Simulation summary

crystal, space group, experimental value, functional, average volume per atom [Å^3/atom]
RbAlSiTe4, Ama2, -, r²SCAN+rVV10, 37.1
cubic Ni3AuN, Pm-3m, -, r²SCAN, 11.0
orthorhombic Ba2ZnSe3, Cmc21, -, r²SCAN+rVV10, 29.8
CdZnSi2As4, I-4, -, r²SCAN+rVV10, 22.4
trigonal Y2BeZn2Si, P3m1, -, r²SCAN, 18.7
tetragonal La3PH4S, I4mm, -, r²SCAN, 17.6
monoclinic Hg2As3Br, C2/c, -, HSE, 26.3
tetragonal Li5Sc6Mg2Al5, P4/mmm, -, GGA-PBEsol, 19.6
tetragonal Hg2PbSn, P4/mmm, -, r²SCAN, 26.5
tetragonal Hg2PI, P-4m2, -, r²SCAN, 32.4
LiRaCl3, I4/mcm, -, r²SCAN, 24.4
hexagonal BaCuGe, P63/mmc, -, r²SCAN, 26.0
orthorhombic Y3NiC4, Immm, -, r²SCAN, 13.7
LiMgIn, I4mm, -, r²SCAN, 20.5
K2GeTeO6, P-31c, -, HSE06+D3, 13.7
Cd2PI, P-4m2, -, r²SCAN+rVV10, 31.3
tetragonal ordered Cs0.5Rb0.5N3, P4/mbm, -, r²SCAN, 20.2
cubic NbV2, Fd-3m, -, GGA-PBE, 15.2
trigonal Mn3As2, P-3m1, -, r²SCAN, 18.6
LaNiO3, R-3c, volume = 11.25 Å³/atom (diffraction), r²SCAN+U, 11.4
rhombohedral ordered In0.5Ga0.5S, R3m, -, r²SCAN+rVV10, 23.9
tetragonal BaCu2GeAs, I4mm, -, LDA, 18.7
trigonal Y3H4Cl2, P-3m1, -, r²SCAN+rVV10, 16.1
La3H2S2, R-3m, -, r²SCAN, 21.2
alpha′-Ag3In, Pm-3m, volume = 17.79 Å³/atom (diffraction), r²SCAN, 18.3
hexagonal molybdenum diboride (MoB2), P63/mmc, MoB2 (P6/mmm): volume = 8.27 Å³/atom (diffraction), r²SCAN, 9.5
monoclinic AgSbI4, P2/m, -, r²SCAN+rVV10, 36.8
SrLa4Ti4O15, P321, -, r²SCAN, 12.2
trigonal NaZr2Se3Br3, P31m, -, r²SCAN+rVV10, 28.2
tetragonal strontium niobium oxynitride (SrNbO2N), I4cm, -, r²SCAN+rVV10, 13.2
cubic CuZnSb, F-43m, -, r²SCAN, 20.0
hexagonal Y3Sc2Ge3, P63/mcm, -, r²SCAN, 23.0